| formula | space group | system | functional | remark | result | measured |
|---|---|---|---|---|---|---|
| PbGe3Se4 | Pm | +3% (001) biaxial strain, out-of-plane dimension fixed | LDA | - | hole effective mass (harmonic mean over directions) 0.652 m₀; elastic strain energy 12.86 meV per atom; avg. in-plane stress (+ = tension) 2.737 GPa | - |
| Pd | Fm-3m | - | PBEsol | - | lattice parameter a 3.873 angstrom; calculated density 12.16 g/cc; average nearest-neighbor distance 2.739 angstrom; shortest center-to-vertex distance in the Pd coordination polyhedron 2.739 angstrom; longest Pd bond length in the first coordination shell 2.739 angstrom | a = 3.888 Å (face-centred cubic, 300 K, x-ray diffraction), density = 12.02 g/cm³ (wrought metal) |
| Y4Cr6Pt7 | R-3m | - | PBE | - | magnetization M 0.00 μB per atom | - |
| SiO2 | C2/c | -2.25% [100] uniaxial strain | PBEsol | - | calculated smallest direct gap 5.590 eV | unstrained SiO2 (P42/mnm): optical gap = 8.75 eV (single crystal, 290 K, optical absorption threshold) |
| TaMo3CN | Cm | +2.25% isotropic strain within the (001) plane | r²SCAN | - | longest C bond length in the first coordination shell 2.184 angstrom; ε_zz (z normal to the (001) plane) -2.655 % | - |
| CaZrO3 (calcium zirconium oxide) | P4mm | - | SevenNet-0 (machine-learned potential) | without LO-TO splitting | highest-frequency Γ mode without LO–TO splitting 590 cm⁻¹ | - |
| InAl4GaN6 | P3m1 | - | r²SCAN+rVV10 | - | calculated E_g 1.83 eV | - |
| wurtzite GaSb | - | - | PBEsol+D3(BJ) | - | mean atomic volume 27.6 Å³ per atom | - |
| Ti8Al2C3N3 | P-3m1 | - | MACE-MPA-0 (machine-learned potential) | - | G_Hill 135.6 GPa; aggregate Young's modulus Y (VRH) 328.3 GPa; C11 403.0 GPa; C12 113.3 GPa; C13 94.59 GPa; C33 308.6 GPa | - |
| MoSeTe | P-6m2 | +1% isotropic strain within the (0001) plane | rev-vdW-DF2 | without LO-TO splitting | highest-frequency Γ mode without LO–TO splitting 326 cm⁻¹ | - |
| SrCaSn2O6 | Imm2 | - | SevenNet-l3i5 (machine-learned potential) | without LO-TO splitting | highest-frequency Γ mode without LO–TO splitting 693 cm⁻¹ | - |
| MgSnZn2O4 (magnesium tin zinc oxide) | Cm | +4.5% [001] uniaxial strain | LDA | - | elastic strain energy 5.530 meV per atom; uniaxial stress (tension positive) 2.917 GPa | - |